DFT results

compound & symmetry & system & functional & remark & result & measured \\
\hline
Sn2Si3C4Ge & P3m1 & (11-20)-oriented surface, 3.4-Å-thick slab & revPBE & - & E_vac − E_VBM 4.5 eV & - \\
MgAg & R-3m & (11-20)-oriented surface, 4.5-Å-thick slab & EAM (force field) & - & E_surf 0.7 J m-2 & - \\
ordered Hf0.5Zr0.5Se2 & P2/m & - & PBE+D3(BJ) & doubtful: the gap is so narrow that the bands may be crossed or inverted & calculated E_gap 0.1 eV & - \\
9R metallic lithium & - & Y substitutional (YLi) (site 1 of 2), on 1 of 48 sublattice sites & DFT (PBE) & - & average DOS within approximately ±0.4 eV of the Fermi level 0.506 states/eV per atom & - \\
HfSi5N8 & I-4 & neutral interstitial N (N_{i}), 28-atom simulation cell, with respect to the elemental phases & DFT-LDA & doubtful: it includes the strain energy of another functional's geometry & energy of formation 2.1 eV & - \\
chalcopyrite AgInSe2 & I-42d & (110) surface, 8.6 Å film & MACE-MPA-0 (machine-learned potential) & - & E_surf 0.3 J m-2 & - \\
K2Pb7 & P-3m1 & - & DFT-LDA & - & average DOS within approximately ±0.4 eV of the Fermi level 0.483 states/eV per atom & - \\
WTe2 (tungsten telluride) & - & As incorporated on the Te sublattice (AsTe) in a sheet, on 1 of 24 sublattice sites & DFT (PBEsol) & - & unit-cell edge length a 3.477 angstrom; vertical distance between the top and bottom atoms 3.759 angstrom; doped-site bond distance d_avg, averaged over the 3 nearest neighbours 2.559 angstrom; ΔA_atom/A_atom -0.648 % & - \\
Ga3Al2PAs4 & R3m & S substituting for As (site 4 of 4), 6.25% S & DFT (PBEsol) & - & calculated largest gap near E_F 0.538 eV; calculated occupied-unoccupied gap 0.000 eV & - \\
Hg3ZnSe2Te2 & Pm & - & Stillinger-Weber (force field) & - & polycrystalline shear modulus in the Voigt-Reuss-Hill approximation 17.05 GPa; VRH-averaged elastic modulus E 45.83 GPa; Poisson's ratio (Voigt–Reuss–Hill average) 0.344; polycrystalline longitudinal elastic wave velocity v_l 3.058 km s⁻¹; polycrystalline transverse sound velocity 1.492 km s⁻¹; Debye temperature derived from elastic moduli 161.9 K & - \\
ordered PtSe0.5Te1.5 & Cm & - & DFT (PBE) & - & average DOS within approximately ±0.2 eV of the Fermi level 0.379 states/eV per atom & - \\
GeCrTe3 & R-3 & - & rev-vdW-DF2 & - & highest spin moment of any atom 3.010 Bohr magnetons & ordered moment 3 μB (layered van der Waals crystal, ferromagnetic, single crystal, for Cr, 10 K, magnetization) \\
Cs3TlPb4Br12 & Pm & - & revPBE & doubtful: it includes the strain energy of another functional's geometry & heat of formation -1.2 eV/atom & - \\
LaIrSi3 & I4mm & - & DFT (PBE) & - & average DOS within approximately ±0.4 eV of the Fermi level 0.315 states/eV per atom & - \\
wurtzite zinc telluride & P6_3mc & (11-20)-oriented surface, 10.7-Å-thick slab & HSE06@PBE & - & E_vac − E_VBM 5.7 eV & ZnTe (phase not stated): ionisation energy 5.76 eV (photothreshold) \\
BaCu2S2 & I4/mmm & - & DFT (PBEsol) & - & cell volume per atom 19 Å³ per atom & BaCu2S2 (Pnma): volume 19.67 Å³/atom (diffraction) \\
LiMnAs & P4/nmm & (100)-oriented surface, 7.6-Å-thick slab & DFT (PBEsol) & not the ground state & E_surf 0.9 J m-2 & - \\
HfTaPtSe6 & Cm & - & PBE+D3(BJ) & doubtful & average DOS within approximately ±0.2 eV of the Fermi level 0.417 states/eV per atom & - \\
TaVC2 & R-3m & Ti substituting for Ta, 1 in 7 & DFT (PBE) & doubtful: it includes the strain energy of another functional's geometry & substitution energy -0.8 eV & - \\
ordered Sn0.5Si0.5O2 & P-42_1m & Nb incorporated on the Sn sublattice (NbSn), on 1 of 4 sublattice sites & WC & - & calculated largest gap near E_F 1.720 eV; calculated occupied-unoccupied gap 0.111 eV & - \\
Co2PBr & P-6m2 & - & MACE-MPA-0 (machine-learned potential) & - & cell volume per atom 15 Å³ per atom & - \\
NiRhCuAl & Pmm2 & (110)-oriented surface, 4.3-Å-thick slab & DFT (PBEsol) & - & vacuum work function 5.0 eV & - \\
cristobalite silicon dioxide & P4_12_12 & (100)-oriented surface, 4.9-Å-thick slab & HSE06@PBE & - & calculated direct band gap 7.776 eV & bulk SiO2 (P42/mnm): optical gap 8.75 eV (single crystal, 290 K, optical absorption threshold) \\
3R-LaCuO2 & - & (11-20)-oriented surface, 7.6-Å-thick slab & DFT (r2SCAN) & - & calculated direct band gap 2.396 eV & - \\